First-principles data

MEAM (force field) predicts that Fe9Co2Ni (No. 123) has an average volume per atom of 11.6 Å3/atom.

DFT-LDA predicts that CaAgAs (No. 187) has an average volume per atom of 21.5 Å3/atom. When CaAgAs (P-62m) is measured, the volume is 21.32 Å³/atom (diffraction).

PET-OMAD-S (machine-learned potential) predicts that tetragonal calcium titanate (No. 140) has an average volume per atom of 11.0 Å3/atom. When CaTiO3 (I4/mcm) is measured, the volume is 11.76 Å³/atom (298 K, diffraction).

r²SCAN gives scheelite-type barium molybdate (No. 88) an average volume per atom of 16.7 Å3/atom. Measurements on it find a volume of 16.67 Å³/atom (298 K, diffraction).

GGA-PBEsol gives ordered Pb2SnSe2.5Te0.5 (No. 156) (at p = 6 GPa) an average volume per atom of 25.9 Å3/atom.

AM05 gives Ca4Pd3PtZn2 (No. 5) an average volume per atom of 20.6 Å3/atom.

HSE predicts that ordered Zn0.25Hg0.75S0.5Se0.5 (No. 42) has an average volume per atom of 26.0 Å3/atom.

HISS predicts that BeMg3S2Te2 (No. 160) has an average volume per atom of 25.0 Å3/atom.

PET-OMat-S (machine-learned potential) predicts that NdNb2Al4 (No. 139) has an average volume per atom of 19.2 Å3/atom.

MACE-MPA-0 (machine-learned potential) gives CoNi3Si4 (No. 146) (biaxially strained by +2% in the (11-20) plane) an average volume per atom of 11.3 Å3/atom.

GGA-PBEsol predicts that NiMoCl6 (No. 148) has an average volume per atom of 20.0 Å3/atom.

r²SCAN+rVV10 predicts that molybdenum diselenide (No. 187) (at p = 1 GPa) has an average volume per atom of 20.8 Å3/atom.

MS-PBEl gives Pd4Ag5 (No. 12) an average volume per atom of 16.0 Å3/atom.

GGA-PBEsol predicts that In7N3As3Sb (No. 44) has an average volume per atom of 22.7 Å3/atom.

DFT-LDA gives Cs2TlBr3 (Immm) an average volume per atom of 39.8 Å3/atom.

GGA-PBEsol gives CoPt4 (No. 166) (parallel spins) an average volume per atom of 14.3 Å3/atom.

DFT-LDA predicts that rock-salt GaN (Fm-3m) (-1.5% biaxial strain in the (110) plane) has an average volume per atom of 9.0 Å3/atom. When unstrained GaN (P63mc) is measured, the volume is 11.52 Å³/atom (diffraction).

r²SCAN gives Co2IrNi3Ga2 (No. 115) an average volume per atom of 11.8 Å3/atom.

r²SCAN gives BaFeCoP2 (F222) an average volume per atom of 17.6 Å3/atom.

r²SCAN predicts that CoRuP2 (No. 11) (uniaxial strain ∥ [010]: -0.5%) has an average volume per atom of 12.5 Å3/atom.

MACE-MPA-0 (machine-learned potential) gives Ta4MoRuC2N4 (No. 8) (biaxially strained by +1% in the (001) plane) (remark: doubtful: it relaxed to a cell whose proportions differ from the given one's by over 8%) an average volume per atom of 11.3 Å3/atom.

GGA-PBEsol predicts that BaMn2Ge2 (No. 139) (biaxially strained by -1% in the (001) plane) has an average volume per atom of 20.1 Å3/atom.

PBEsol+D3 predicts that sodium indate (No. 166) (uniaxial strain ∥ [1-100]: -0.8%) has an average volume per atom of 12.3 Å3/atom.

PET-OMat-S (machine-learned potential) predicts that Lu2ZnNi2 (No. 71) (uniaxial strain ∥ [100]: -3%) has an average volume per atom of 17.4 Å3/atom.

GGA-PBEsol gives Ga2AlSb3 (No. 8) an average volume per atom of 28.8 Å3/atom.

HSE predicts that YSc2GaN4 (P1) (P1 order with 50% unlike pairs) has an average volume per atom of 11.8 Å3/atom.

GGA-PBEsol predicts that ordered SnS0.2Te0.8 (No. 166) (biaxially strained by +2% in the (10-10) plane) has an average volume per atom of 30.0 Å3/atom.

r²SCAN gives Ru7Rh2Ni (No. 156) (biaxially strained by -4.5% in the (0001) plane) an average volume per atom of 12.5 Å3/atom.

SevenNet-l3i5 (machine-learned potential) gives YGe3 (No. 63) (at p = 6 GPa) an average volume per atom of 19.6 Å3/atom.

r²SCAN gives In4NSb3 (I-42m) an average volume per atom of 28.9 Å3/atom.

r²SCAN gives 4H-Ag (P63/mmc) (+2% uniaxial strain along [11-20]) an average volume per atom of 17.4 Å3/atom. Measurements on unstrained Ag (P63/mmc) find a volume of 18.04 Å³/atom (diffraction).

GGA-PBEsol gives W2Mo2CrC5 (No. 6) (Amm2 chemical order, 25% hetero-pairs) an average volume per atom of 9.8 Å3/atom.